{"formula": "InCu7O4", "sg": "P2/m", "xc": "PBEsol", "a-axis lattice constant [Å]": 4.292, "ρ_calc [g cm⁻³]": 6.240, "avg. NN distance r_NN [Å]": 1.889, "cell angle beta (conventional cell) [deg]": 100.8, "shortest O–X distance (X in the first shell) [Å]": 1.829, "d_max from O to its first coordination shell [Å]": 1.862}
{"formula": "NbLaBa2O6", "sg": "Pmm2", "xc": "HSE06@PBE", "theoretical lowest direct bandgap [eV]": 4.703}
{"formula": "Zr2SrBaO6", "sg": "Amm2", "case": "(001)-plane biaxial strain: +1.5%", "xc": "PBEsol", "remark": "doubtful", "hole effective mass (harmonic mean over directions) [m_e]": 1.276}
{"formula": "Co2PdNi", "sg": "Cmmm", "xc": "PBEsol", "a-axis lattice constant [Å]": 5.014, "unit-cell parameter b [Å]": 7.282, "length of lattice vector c [Å]": 2.543, "ρ_calc [g cm⁻³]": 10.12, "avg. NN distance r_NN [Å]": 2.507}
{"formula": "TiLa2N2S2", "sg": "P-6m2", "xc": "PBE", "formation energy per atom [eV per atom]": -1.22}
{"formula": "ordered Si2.5Ge0.5P4", "sg": "Cc", "xc": "WC", "electron effective mass m* [m_e]": 0.38}
{"formula": "NiCo5", "sg": "P2/m", "case": "(001)-plane biaxial strain: +0.75%", "xc": "PBEsol", "d_max from Co to its first coordination shell [Å]": 2.475, "lattice strain perpendicular to the (001) planes [%]": -0.406}
{"formula": "orthorhombic tungsten monophosphide", "xc": "rSCAN", "theoretical VBM–CBM gap [eV]": 0.00, "experiment": "band gap = 0 eV (B31, a metal, no gap)"}
{"formula": "BiAuSe2", "sg": "R-3m", "xc": "revPBE+D3(BJ)", "V/N [Å³ per atom]": 23.2}
{"formula": "CuGaO2 (copper(I) gallium oxide)", "sg": "P6_3/mmc", "case": "lattice fixed to that of CuInO2", "xc": "PET-MAD-S 1.6 (machine-learned potential)", "remark": "without LO-TO splitting", "highest optical phonon frequency at Γ [1/cm]": 601, "experiment": "unstrained CuGaO2 (rhombohedral delafossite, R-3m): highest zone-centre phonon = 729 cm⁻¹ (Raman spectroscopy)"}
{"formula": "ordered Hg0.5Zn0.5Te", "sg": "P2", "xc": "PBEsol", "ρ_calc [g cm⁻³]": 7.844, "avg. NN distance r_NN [Å]": 2.675, "a-axis lattice constant [Å]": 7.635, "unit-cell parameter b [Å]": 4.391, "length of lattice vector c [Å]": 9.874, "cell angle beta (conventional cell) [deg]": 90.28}
{"formula": "Sc2GaAl2N5", "sg": "Imm2", "xc": "LDA", "V/N [Å³ per atom]": 11.8}
{"formula": "BN", "sg": "Fmm2", "case": "-2% uniaxial strain along [010]", "xc": "HSE06@PBE", "theoretical lowest direct bandgap [eV]": 5.912, "experiment": "BN (hexagonal (h-BN), P63/mmc): smallest direct gap = 6.4 eV (film, 300 K, photocurrent spectroscopy)"}
{"formula": "ordered Ge0.2Si0.8C", "sg": "P3m1", "case": "+1% (0001) biaxial strain, out-of-plane dimension fixed", "xc": "PBEsol", "electron effective mass m* [m_e]": 0.34}
{"formula": "In2Ga4AlP7", "sg": "Imm2", "xc": "PET-OMat-S+D3(BJ) (machine-learned potential)", "bulk modulus B_0 [GPa]": 77}
{"formula": "La2S2Te", "sg": "I4/mmm", "case": "at 6 GPa", "xc": "PBEsol", "remark": "doubtful", "low-frequency dielectric constant": 25.0}
{"formula": "mullite-type Al4Bi2O9", "case": "(001)-plane biaxial strain: -2%", "xc": "PBEsol", "electron effective mass m* [m_e]": 0.56}
{"formula": "ordered Hf0.5Ti0.5C", "sg": "P-6m2", "xc": "r2SCAN", "remark": "doubtful: it includes the strain energy of another functional's geometry", "formation energy per atom [eV per atom]": -0.88}
{"formula": "TiZrSrBaO6", "sg": "Pmm2", "xc": "PBE", "electron effective mass m* [m_e]": 0.65}
{"formula": "BaSi (barium monosilicide)", "sg": "Cmcm", "case": "+3% (001) biaxial strain, out-of-plane dimension fixed", "xc": "SevenNet-0 (machine-learned potential)", "elastic strain energy [meV atom⁻¹]": 11.29, "mean biaxial stress (tension positive) [GPa]": 1.829}
{"formula": "Ge2ZrTiO6", "sg": "P4mm", "xc": "SevenNet-0 (machine-learned potential)", "frequency of the lowest Γ-point optical mode (negative values denote imaginary frequencies) [1/cm]": -181.8}
{"formula": "Co3NiSi8", "sg": "R-3m", "case": "+0.5% uniaxial strain along [11-20]", "xc": "PBE", "V/N [Å³ per atom]": 12.9}
{"formula": "tetragonal ZrOS", "sg": "P4/nmm", "case": "-1% uniaxial strain along [110]", "xc": "r2SCAN", "V/N [Å³ per atom]": 13.7, "experiment": "unstrained ZrOS (P213): volume = 15.40 Å³/atom (diffraction)"}
{"formula": "Sb2STe2", "sg": "R3m", "xc": "PET-OMat-S+D3(BJ) (machine-learned potential)", "bulk modulus B_0 [GPa]": 17}